Simulation summary

According to TASK, Ba2O6PbTi (No. 225) has a calculated E_g^dir of 2.287 eV.
According to RPBE, BC2N (No. 17) has a calculated E_g^dir of 2.139 eV.
At the MS2 level, hexagonal La2O3 ((0001) in-plane biaxial strain of -2.4%) shows a volume of 15.9 Å³ per atom. When unstrained La2O3 (Ia-3) is measured, the volume is 18.62 Å³/atom (diffraction).
At the MACE-MPA-0 (machine-learned potential) level, CoCrO4 (Cmcm) (+2.4% biaxial strain in the (010) plane) shows an E(ε) − E(0) of 5.885 meV/atom and a direction-averaged in-plane stress σ_ip (positive for tension) of 2.859 GPa.
According to r2SCAN, GeTiO4 (P312) (-0.5% biaxial strain in the (0001) plane) has an E(ε) − E(0) of 0.210 meV/atom and a direction-averaged in-plane stress σ_ip (positive for tension) of -0.082 GPa.
According to PBE, ordered GaTe0.5S0.5 (No. 46) has a volume of 26.4 Å³ per atom.
At the PBE level, a freestanding sheet of Bi2GeTe4 (+3% equibiaxial in-plane strain) (remark: doubtful) shows an electron affinity χ of 4.72 eV.
At the MS2 level, GaP (P63/mmc) shows a heat of formation of 0.04 eV atom⁻¹. In experiments on GaP (sphalerite, F-43m), the formation enthalpy is -24.4 kcal/mol (298 K, dissociation pressure).
According to LDA, SSbTe2Y2 (No. 164) has an electronic DOS in a window of about ±0.2 eV centered on the Fermi energy of 0.550 states/eV per atom.
At the PBEsol level, Sr3TiMoO7 (I4mm) (-0.8% uniaxial strain along [100]) shows a volume of 12.9 Å³ per atom.
According to LDA, GeInO7ScSi (No. 1) has a calculated bandgap energy of 3.01 eV.
According to GW (G0W0@PBEsol), AlGa2N3 (No. 156) (P3m1 atomic arrangement with 17% mixed pairs) has a calculated E_g^dir of 3.686 eV. In the lab, AlGa2N3 (alloy, P63mc) shows a band gap of 4.09 eV (film, photoluminescence peak).